At the DFT-PBE level, Cs4Fe4O7F2 in P-3 shows a ΔE_f of -1.71 eV atom⁻¹.

At the r2SCAN+U level, post-perovskite NaCoF3 shows a ΔE_f of -2.62 eV atom⁻¹.

At the DFT (r2SCAN) level, MnTcSb2O6 in R3 shows a ΔE_f of -1.56 eV atom⁻¹.

According to DFT (r2SCAN), Na6 O10 Ru3 in No. 5 has a ΔE_f of -1.51 eV atom⁻¹.

At the DFT-PBE level, Ge2 K3 Mn2 O8 in No. 5 shows a ΔE_f of -1.63 eV atom⁻¹.

At the DFT-PBE level, GdPdAl in P-62m shows a ΔE_f of -0.85 eV atom⁻¹.

At the DFT (r2SCAN) level, Al3 Be1 Sc3 Si2 in No. 189 shows a ΔE_f of -0.59 eV atom⁻¹.

At the DFT (r2SCAN) level, Ho2S3 in P6322 shows a ΔE_f of -2.27 eV atom⁻¹.

According to r2SCAN+rVV10, Br4 Na3 Tl1 in No. 221 has a ΔE_f of -1.52 eV atom⁻¹.

According to DFT (r2SCAN), Ba1 Mn2 O6 Pb1 in No. 194 has a ΔE_f of -2.16 eV atom⁻¹.

According to hybrid DFT (HSE06), Au1 Cl1 Cs1 F1 in No. 12 has a ΔE_f of -1.50 eV atom⁻¹.

According to r2SCAN+rVV10, B3 O3 S1 in No. 2 has a ΔE_f of -1.93 eV atom⁻¹.

According to r2SCAN+U, potassium monoferrite in No. 182 has a ΔE_f of -1.69 eV atom⁻¹. As measured, KFeO2 (Pbca) has a formation enthalpy of -691 kJ/mol (298 K, thermochemical tables).

According to r2SCANh, NaLa3SnS7 in P63 has a ΔE_f of -1.94 eV atom⁻¹.

According to r2SCAN+U, LaCoAlCmO6 in Pm has a ΔE_f of -3.05 eV atom⁻¹.

At the r2SCAN+U level, Ag1 F5 Mn2 in No. 44 shows a ΔE_f of -2.48 eV atom⁻¹.

At the DFT (r2SCAN) level, lutetium hafnate in No. 1 shows a ΔE_f of -3.81 eV atom⁻¹.

At the DFT (r2SCAN) level, Ge3 O10 Ti2 in No. 8 shows a ΔE_f of -2.40 eV atom⁻¹.

At the vdW-DF-cx level, KSnN in P63mc shows a ΔE_f of -0.14 eV atom⁻¹.

At the DFT-PBE level, Co1 Si1 Ta1 in No. 62 shows a ΔE_f of -0.72 eV atom⁻¹.

At the DFT (r2SCAN) level, Ir3 Ta2 V1 in No. 194 shows a ΔE_f of -0.56 eV atom⁻¹.

According to r2SCAN+D4, La2GeI2 in R-3m has a ΔE_f of -1.51 eV atom⁻¹.

At the DFT-PBE level, Gd1 N2 Y1 in No. 166 shows a ΔE_f of -1.62 eV atom⁻¹.

At the DFT (r2SCAN) level, Eu1 Hg1 in No. 221 shows a ΔE_f of -0.63 eV atom⁻¹.

At the DFT-PBE level, Co2 Y5 in No. 15 shows a ΔE_f of -0.16 eV atom⁻¹.

According to r2SCAN+rVV10, Br6 Cr1 Ti1 in No. 163 has a ΔE_f of -1.25 eV atom⁻¹.

According to r2SCAN+U+rVV10, monoclinic MnC2O4·2H2O has a ΔE_f of -1.32 eV atom⁻¹.

At the r2SCAN+rVV10 level, Cd1 Mn1 O3 in No. 148 shows a ΔE_f of -1.81 eV atom⁻¹.

According to DFT (r2SCAN), F11 Ho3 Na2 in No. 1 has a ΔE_f of -4.11 eV atom⁻¹.

According to DFT-PBE, Ni1 Ti3 in No. 223 has a ΔE_f of -0.20 eV atom⁻¹.

According to DFT-PBE, Co5 Sc1 in No. 191 has a ΔE_f of -0.11 eV atom⁻¹.

At the DFT (r2SCAN) level, Al1 Mo1 Ti2 in No. 123 shows a ΔE_f of -0.36 eV atom⁻¹.